First-principles data

According to G₀W₀@r²SCAN, orthorhombic GaBr (space group Cmcm) has a theoretical G0W0 band gap of 2.55 eV.

According to r²SCAN+rVV10, orthorhombic La₆GeSb₂ (space group Amm2) has an elongation of the Wulff polyhedron of 1.11, a flatness of the crystal's equilibrium form of 1.043, a Wulff area fraction of the main facet family of 30 %, an area-weighted mean surface energy from the Wulff construction of 0.94 J/m^2, a ΔE_f (5 nm particle) of -0.733 eV per atom and a sphericity (Wulff construction) of 0.95.

According to r2SCAN, orthorhombic Ni₇Ge (space group Cmmm) has a cell volume per atom of 10.8 Å³/atom.

According to HSE06, wurtz-stannite Cu₂MgSiS₄ has a theoretical minimum direct band gap of 3.13 eV. Experimentally, it has a band gap of 3.2 eV (orthorhombic).

According to r²SCAN+U, triclinic LiV₄O₁₀ (space group P1) (remark: the magnetic order is undecided) has a magnetization M of 0.00 Bohr magnetons per atom.

According to r2SCAN, Ca3Ni7B2 (space group R-3m) has a cell volume per atom of 13.2 Å³/atom. When it is measured, the volume is 13.71 Å³/atom (diffraction).

According to r²SCAN+U, triclinic Li₃V₅O₁₀ (space group P-1) has a cell volume per atom of 10.1 Å³/atom.

According to r²SCAN+rVV10, tetragonal Cu₂BeSnS₄ (space group I-42m) has a cell volume per atom of 18.1 Å³/atom.

At the r2SCAN level, orthorhombic Fe₅Si (space group Immm) shows an enthalpy of formation of -0.14 eV per atom.

According to r2SCAN, hexagonal BaPtSb (space group P-6m2) has an enthalpy of formation of -1.09 eV per atom.

According to r²SCAN+rVV10, triclinic Mg₄TiN₄ (space group P-1) has a magnetization M of 0.00 Bohr magnetons per atom.

At the an optimally tuned hybrid (PBE-based) level, tetragonal AgMg₂GaSe₄ (space group I-42m) shows a tuned amount of Fock exchange in the short range of 36.9 % and a second central moment of the Wannier function used in the tuning procedure of 2.33 Å².

At the r2SCAN level, the (-111) surface of La27MgIr17 (space group P1) shows a surface energy σ of 0.75 J/m^2.

At the the study of a defect (r²SCAN, against HSE06's band edges) level, a H interstitial defect in rhombohedral ZnIn₄P₄S (space group R3m) shows a mid-gap defect formation energy in the most favourable chemical-potential limit of 1.43 eV.

At the r2SCAN level, tetragonal Nb₅₄O (space group P-4m2) (ISPIN = 1) shows an enthalpy of formation of -0.06 eV per atom.

At the the study of a defect (r²SCAN+rVV10, against HSE06's band edges) level, N replacing Te in rhombohedral ScSb₃Te₆ (space group R-3m) shows a mid-gap defect formation energy in the most favourable chemical-potential limit of 2.74 eV.